Computed values

formula  space group  system  experimental value  functional  remark  calculated electronic band gap [eV]
cubic CdF2  -  +1% equibiaxial strain in (111)  unstrained CdF2 (cubic fluorite, Fm-3m): band gap = 8.0 eV  PBE0@PBE  -  5.70
ScGaO3  R-3  on the lattice of InGaO3  -  HSE06  -  5.52
Ta2V3Si  No. 194  +4.5% equibiaxial strain in (0001)  -  PBEsol  -  0.00
MgBi2O5  No. 63  under 6 GPa pressure  -  PW91  -  0.00
ordered In0.25Ga0.75Se0.75S0.25  No. 156  +1% equibiaxial strain in (0001)  -  HSE06@PBE  -  1.18
GaBAs2  R3m  on the lattice of GaBP2  -  PBEsol  doubtful: the gap is so narrow that the bands may be crossed or inverted  0.11
ScPb2NbO6  No. 25  +1.6% [010] uniaxial strain  unstrained ScPb2NbO6 (alloy, Pm-3m): band gap = 3.2 eV (optical absorption edge)  HSE03  doubtful: the step to a band edge, which was taken from another method's bands, may not hold here  3.29
anatase-type ZrO2  -  -0.5% [001] uniaxial strain  unstrained ZrO2 (P21/c): band gap = 5.5 eV  HSE06@PBE  -  5.86
LuPd2  No. 139  with the lattice vectors of LuAg2  -  TPSS  -  0.00
Na2Zn2CSe  No. 99  ε = +2.4% along [001], all other strain components zero  -  vdW-DF-cx  -  0.56
defect chalcopyrite CdIn2Te4  -  -  band gap = 1.15 eV (293 K, indirect, unpolarized, optical absorption)  PBEsol  -  0.80
ordered Cd0.5Hg0.5Te  No. 156  -  -  HSE06  -  0.38
YMnO3  No. 194  with the lattice vectors of ScMnO3  unstrained YMnO3 (hexagonal, P63cm): optical gap = 1.28 eV (single crystal, 298 K, absorption edge)  PBE  -  0.00
In2AuSb3  No. 8  P1 site ordering  -  RPBE  -  0.00
Sc3RuC4  No. 71  -  -  optB86b-vdW  -  0.00
ordered Sc0.8In0.2N  No. 139  -  -  PBE  -  0.20
ScInO3  R32  +3% biaxial strain in the (0001) plane, other dimensions held  -  HSE06  -  4.06
BiSbO4  P-4m2  at 4 GPa  -  PBE  -  0.00
CuMnVF6  P42nm  -  -  LDA  -  0.00
TiNb4Ru5  P4/mmm  +1.8% shear strain between [001] and [100]  -  LDA  -  0.00
SbNbC2  -  2D sheet  -  PBE  -  0.75
RuCo2PdSi8  No. 10  -  -  PBE  -  0.00
ordered In0.5Ga0.5AlS3  No. 146  -  -  PBEsol  -  1.51
YInF6  No. 123  +0.75% equibiaxial strain in (110)  -  HSE06@PBE  -  6.68
δ-GaSe  -  -  GaSe (P63mc): band gap = 3.0 eV (film, 2 layers, 77 K, scanning tunnelling spectroscopy)  HSE06@PBE  -  1.51
AgCrS2  No. 160  -  -  HSEsol  -  1.77
ScAl4BN6  No. 156  -  -  HSEsol  -  3.54
Pb3STe2  No. 139  +2.4% [001] uniaxial strain  -  HSE06@PBE  -  0.37
NiAl2  P-3m1  +0.5% biaxial strain in the (0001) plane  -  AM05  -  0.00
MoReS3Se  No. 156  -1.5% equibiaxial strain in (0001)  -  PBE+D3(BJ)  -  0.00
FeSi-type RuSi  P213  -  band gap = 0.31 eV (activated resistivity)  GW (G0W0 from PBE)  doubtful: the step to a band edge, which was taken from another method's bands, may not hold here  0.35
TiNb3Ru6Al2  P-3m1  -  -  LAK  -  0.00